DFT results

compound, space group, functional, remark, computed E_gap [eV], experiment
K4HCl2F, P2/m, hybrid DFT (HSE06), -, 5.36, -
Ba2Mn2O13PSi2Ti, P-1, hybrid DFT (HSE06), -, 1.60, -
Ag2CuF6In, P21/c, hybrid DFT (HSE06), -, 0.44, -
Li3ScPu2Te6, C2/m, hybrid DFT (HSE06), -, 1.48, -
double perovskite CaO6Sr2W, P21/c, DFT (r2SCAN), -, 3.59, "optical gap 3.6 eV (at room temperature, from the onset of optical absorption)"
Ba3O5P2U2, I4/mmm, hybrid DFT (HSE06), -, 1.54, -
MnO8RaS2, C2/m, hybrid DFT (HSE06), -, 5.69, -
Cu4Ni3Zn, C2/m, DFT (r2SCAN), -, 0.00, -
Ag2GaSe4Tl, I-4, hybrid DFT (HSE06), -, 0.65, -
Rb4SrF6, R-3c, DFT (r2SCAN), -, 6.62, -
Ge2SbO6, C2/c, hybrid DFT (HSE06), -, 0.00, -
ClH2O2Pr, P21/m, hybrid DFT (HSE06), 4f levels left out, 6.45, -